First-principles data

KNO3 in R32 by LDA => theoretical smallest direct gap 3.287 eV
cotunnite HfO2 in Pnma by GW (G0W0 from r2SCAN) => theoretical smallest direct gap 4.887 eV; vs measured: HfO2 (monoclinic, P21/c): smallest direct gap 5.61 eV (powder, 300 K, diffuse reflectance)
Mg2SSe in I-42d by GW (G0W0 from r2SCAN) => theoretical smallest direct gap 4.817 eV
AlPO3Se in P1 by PBEsol => theoretical smallest direct gap 3.611 eV
RbLi2F3 in Immm by r2SCAN-L => theoretical smallest direct gap 7.875 eV
Ge3Si in P3m1, +2% biaxial strain in the (0001) plane, other dimensions held by N12-SX => theoretical smallest direct gap 0.481 eV
MoRb3O3F3 in R3 by PBE0-1/3 => theoretical smallest direct gap 7.116 eV
AgGaSe2 in P-4m2, +1.6% uniaxial strain along [110] by MS0 (remark: doubtful: the gap is so narrow that the bands may be crossed or inverted) => theoretical smallest direct gap 0.132 eV; vs measured: unstrained AgGaSe2 (chalcopyrite, I-42d): band gap 1.8 eV (298 K, direct)
Ag2S in Cmcm by PBEsol => theoretical smallest direct gap 0.953 eV; vs measured: Ag2S (α, acanthite, P21/c): band gap 0.9 eV (300 K, direct)
spinel Ge2SiN4, +2% biaxial strain in the (111) plane by r2SCAN => theoretical smallest direct gap 1.961 eV
Ga3CuAs2Se2 in P-4m2, on the lattice of CuAl3As2Se2 by N12-SX => theoretical smallest direct gap 1.042 eV
Mg2Ba2SeS3 in Pmm2, +1% uniaxial strain along [001] by HSE06 => theoretical smallest direct gap 3.056 eV